Simulation summary

* Pt2NiPdSi4 (space group Pm): RPBE volume 14.8 Å³/atom
* Ti2BC (space group P21/m): PET-OMat-S (machine-learned potential) volume 10.6 Å³/atom
* Pt2Si (space group Pnma): GGA-PBEsol volume 14.5 Å³/atom [measured: Pt2Si (I4/mmm): volume = 15.49 Å³/atom (diffraction)]
* GaP: rSCAN volume 20.5 Å³/atom [measured: volume = 20.24 Å³/atom (diffraction)]